DFT results

With RPBE, we obtain for Sr$_3$MgNb$_2$O$_9$ (strontium magnesium niobium oxide) [P$\bar{3}$m1] (uniaxial strain ∥ [11$\bar{2}$0]: -0.5%) a mean electron mass of 0.70 electron masses.
Calculations on TiSn$_2$SSe$_5$ [P3m1] (uniaxial strain ∥ [11$\bar{2}$0]: +3%) with r2SCAN+D3(BJ) (remark: doubtful: the cells may differ in a second way, such as a distortion that only some of them made, so their differences needn't come from the stated change) yield a mean distance to the nearest neighbour of 2.614 Å and a shortest distance from Se to its first shell of neighbours of 2.559 Å.
With PBE+D4, we obtain for InTe [P-6m2] (+0.75% biaxial strain in the (0001) plane) a lowest optical phonon at the zone centre (negative if imaginary) of 10.49 cm⁻¹.
Calculations on Ga$_3$P$_2$As [I$\bar{4}$m2] with MACE-MPA-0 (machine-learned potential) yield an energy of formation of -0.4 eV per atom.
With PBE+U, we obtain for RbNiHfF7 [Cmcm] an energy of formation of -3.4 eV per atom.
With HSE, we obtain for ScAl$_3$C$_3$ (scandium aluminum carbide) [P6$_3$/mmc] a calculated smallest direct gap of 2.310 eV.
Calculations on In6P5As [P3m1] with GGA-PBEsol (remark: doubtful: the gap is so narrow that the bands may be inverted) yield a mean electron mass of 0.03 electron masses.
With GGA-PBEsol, we obtain for Sr$_2$RuTaO$_6$ (strontium ruthenium tantalum oxide) [P4/mmm] a net moment of 0.1 μB per atom.
Calculations on beta-Sn$_3$N$_4$ with PET-MAD-S 1.6 (machine-learned potential) yield a shear modulus (Hill average) of 32.88 GPa, a Young's modulus (Hill average) of 90.15 GPa, an elastic constant C11 of 149.8 GPa, an elastic constant C12 of 107.9 GPa, an elastic constant C13 of 71.81 GPa and an elastic constant C33 of 256.7 GPa. As measured, Sn3N4 (γ, spinel, Fd-3m) has a shear modulus of 64 GPa (nanoindentation).
Calculations on MgZnO$_2$ (magnesium zinc oxide) [P$\bar{4}$m2] ((001)-plane biaxial strain: -3%) with r²SCAN yield an energy relative to the unstrained cell of 7.811 meV/atom and a mean in-plane stress, positive in tension of -3.650 GPa.
Calculations on FeSb$_2$S$_4$ [Pnma] with GGA-PBEsol (remark: doubtful) yield a lattice constant a of 11.00 Å, a lattice constant b of 3.592 Å, a lattice constant c of 13.39 Å, a density of 5.365 g/cm³, a mean distance to the nearest neighbour of 2.329 Å and a shortest distance from Fe to its first shell of neighbours of 2.177 Å. Measurements on it find a = 11.401, b = 3.758, c = 14.148 Å (diffraction, on the paper's own axes) and a density of 4.64 g/cm³ (berthierite).
Calculations on WMoS$_2$Se$_2$ [Pm] ((001)-plane biaxial strain: +1%) with r2SCAN+D3(BJ) yield a calculated band gap of 0.7 eV. Experimentally, WMoS2Se2 (alloy, P63/mmc) has an optical gap of 1.74 eV (nanostructure, UV-Vis absorbance).